Al$_{3}$GaB$_{2}$As$_{6}$ in Cm, (001) in-plane biaxial strain of -0.5%; HSEsol; calculated band-gap energy: 1.0 eV
wurtzite CdTe in P63mc; PBE+D3(BJ); calculated band-gap energy: 0.8 eV; vs expt.: CdTe (P63mc): band gap = 1.47 eV (film, UV-Vis absorption)
YAg$_{2}$Te$_{2}$F in Cmmm; DFT (PBEsol); calculated band-gap energy: 0.0 eV
MgB$_{2}$Br$_{8}$ in P-3m1; HSE06@PBE; calculated band-gap energy: 3.3 eV
AlInIr$_{2}$Sc$_{4}$ in Pmmm; PW91; calculated band-gap energy: 0.0 eV
Ga$_{2}$CuRu in P4/mmm, external pressure of 6 GPa; DFT-LDA; calculated band-gap energy: 0.0 eV
Cd$_{2}$Pb$_{8}$S$_{5}$Te$_{5}$ in Cm, uniaxial strain ∥ [100]: +1%; HSE06@PBE; calculated band-gap energy: 1.3 eV
CrV$_{2}$N$_{3}$ in Immm; DFT-LDA; calculated band-gap energy: 0.0 eV
MoV$_{2}$TaSe$_{6}$ in R3, biaxially strained by +2.25% in the (0001) plane, cell otherwise fixed; DFT (PBE) (remark: doubtful); calculated band-gap energy: 0.0 eV
diamond cubic silicon in Fd-3m; hybrid DFT (HSE06); calculated band-gap energy: 1.2 eV; vs expt.: band gap = 1.11 eV (diamond, 298 K)
GeScSbSe$_{2}$Te$_{2}$ in I-4m2, uniaxial strain ∥ [001]: +1.2%; DFT (PBE); calculated band-gap energy: 0.0 eV
Pt$_{3}$TaS$_{2}$Se$_{6}$ in Pm, (010) in-plane biaxial strain of +2%; DFT-LDA; calculated band-gap energy: 0.0 eV
BiCsF$_{4}$ in R-3m, external pressure of 6 GPa; DFT-LDA; calculated band-gap energy: 4.5 eV
AlGaTe$_{3}$ in Cm; PBEsol+D3; calculated band-gap energy: 0.3 eV
SnNiO$_{2}$Cl$_{2}$, freestanding sheet, uniaxial Δa/a$_{0}$ = +1.5% at fixed transverse dimensions, with a the shortest lattice vector; HSEsol; calculated band-gap energy: 1.7 eV
NbTi$_{2}$S$_{2}$Se$_{4}$ in P3m1, in the Ti$_{2}$VS$_{2}$Se$_{4}$ lattice; DFT (PBE); calculated band-gap energy: 0.0 eV